CuInPCl [I2<sub>1</sub>2<sub>1</sub>2<sub>1</sub>, No. 24], biaxial ε<sub>∥</sub> = -1%, (001) plane
functional: DFT-PBEsol
volume per atom: 22 A^3/atom

Fe<sub>3</sub>NiB<sub>4</sub> [Pmn2<sub>1</sub>, No. 31], biaxial ε<sub>∥</sub> = +2.25%, (100) plane
functional: DFT-PBEsol
volume per atom: 8 A^3/atom

Ni<sub>3</sub>Cu<sub>3</sub>Sn<sub>2</sub> [R-3m, No. 166], external pressure of 5 GPa
functional: DFT-PBEsol
volume per atom: 13 A^3/atom

cubic Ba<sub>2</sub>BiTaO<sub>6</sub> [Fm-3m, No. 225]
functional: MACE-MPA-0+D3(BJ) (machine-learned potential)
volume per atom: 16 A^3/atom

FeSi-type OsSi [P2<sub>1</sub>3, No. 198]
functional: LAK
volume per atom: 14 A^3/atom
measured: volume = 13.22 Å³/atom (diffraction)

ZrTiSe<sub>4</sub> [P-4m2, No. 115], external pressure of 3 GPa
functional: PET-MAD-S 1.6 (machine-learned potential)
volume per atom: 22 A^3/atom
measured: ZrTiSe4 (P2/m) at ambient pressure: volume = 23.13 Å³/atom (diffraction)

SnGe<sub>4</sub>Se<sub>5</sub> [R3m, No. 160]
functional: PET-OMat-S (machine-learned potential)
volume per atom: 25 A^3/atom

InAlO3 [R3c]
functional: MACE-MPA-0 (machine-learned potential)
volume per atom: 11 A^3/atom

Na6TiV2F18 [P-3m1]
functional: PBE+U
volume per atom: 14 A^3/atom

Pb3Zr2SnO9 [Cm]
functional: DFT (r2SCAN)
volume per atom: 14 A^3/atom

HfZrMo2Si2 [Pmc21]
functional: DFT-PBEsol
volume per atom: 16 A^3/atom

PdAu<sub>3</sub>Sn<sub>2</sub> [C2/m, No. 12]
functional: DFT-PBE
volume per atom: 21 A^3/atom

Sc<sub>4</sub>InGaN<sub>6</sub> [C2/m, No. 12], biaxial ε<sub>∥</sub> = -1.5%, (001) plane
functional: DFT-PBE
volume per atom: 11 A^3/atom

Sr2ZrTiO6 [I4/m], at 1.5 GPa
functional: DFT-PBE
volume per atom: 13 A^3/atom

Ge5Si [P3m1], +2.25% biaxial strain in the (11-20) plane
functional: MACE-MPA-0 (machine-learned potential)
volume per atom: 24 A^3/atom

YGdO<sub>3</sub> [P3m1, No. 156], uniaxial strain ε = -2% along [1-100]
functional: DFT-PBEsol
volume per atom: 14 A^3/atom